C10H4Cl4N2O2 (C2/c): calculated and measured properties

### Volume
| source | value | notes |
|---|---|---|
| expt. | 13.57 Å³/atom | 173 K, diffraction |
| r2SCAN+D3(BJ) | 13.35 Å³/atom | calculated |
| r2SCAN+rVV10 | 13.06 Å³/atom | calculated |
| rVV10 | 13.16 Å³/atom | calculated |
| LDA | 12.03 Å³/atom | calculated |